crystal, symmetry, system, expt., method, remark, static dielectric constant
β-UCdO4, -, +0.8% uniaxial deformation along [001], -, r2SCAN meta-GGA, -, 14.5
Cu3VS3Te, No. 160, -, -, DFT (PBEsol), doubtful, 9.3
NaScTi2O6, No. 146, -, -, DFT (PBEsol), -, 34.5
MgCu2HfTe4, No. 121, -, -, DFT (PBEsol), doubtful, 12.4
ZnSiO3, No. 72, +2% uniaxial deformation along [001], -, r2SCAN meta-GGA, -, 5.4
Li6UO6, No. 166, -, -, DFT (PBEsol), -, 6.9
K2UO4, No. 139, -, -, r2SCAN+D3(BJ), -, 11.5
NiPbCl6, No. 148, -, -, DFT (PBEsol), doubtful, 22.8
Li2HgSnS2Se2, No. 42, -, -, DFT (PBEsol), doubtful, 11.6
UH2O4, No. 64, +2% (100) biaxial strain, -, r2SCAN meta-GGA, -, 9.3
CdTeO4, Pmn21, -, -, DFT (PBEsol), doubtful, 11.5
CdMgSeTe, No. 160, -, -, DFT (PBEsol), doubtful, 9.4
Cs2UO4, I4/mmm, "+2.25% biaxial strain in the (001) plane, other dimensions held", -, DFT (PBEsol), -, 14.8
InBr2I, P63/mmc, -, -, DFT (PBEsol), doubtful: it relaxed to a cell whose proportions differ from the given one's by over 8%, 12.5
Al4P3Bi, No. 121, -, -, SOGGA11, doubtful, 13.5
La6UO12, R-3, +1.5% biaxial strain in the (0001) plane, -, r2SCAN meta-GGA, -, 19.0
ZnHfO3, No. 148, -, -, DFT (PBEsol), -, 19.9
Pb2AuO2I, No. 166, -, -, DFT (PBEsol), -, 20.0
Ba6SnO8, No. 225, -, -, DFT (PBEsol), -, 26.0
BaSbAsO6, No. 149, -, -, DFT (PBEsol), -, 10.5
MgIn2HfO6, R-3, -, -, DFT (PBEsol), -, 18.2
perovskite KZnF3, -, +2.4% (110) biaxial strain, "unstrained KZnF3 (Pm-3m): static permittivity = 8.6 (single crystal, infrared reflectivity at room temperature)", DFT (PBEsol), -, 10.9
4H-GeC, No. 186, "under uniaxial strain of -4.5% in the [0001] direction, other dimensions fixed", -, r2SCAN meta-GGA, -, 10.2
LiLa2TaO6, P21/c, -, -, r2SCAN+D3(BJ)-ATM, -, 29.3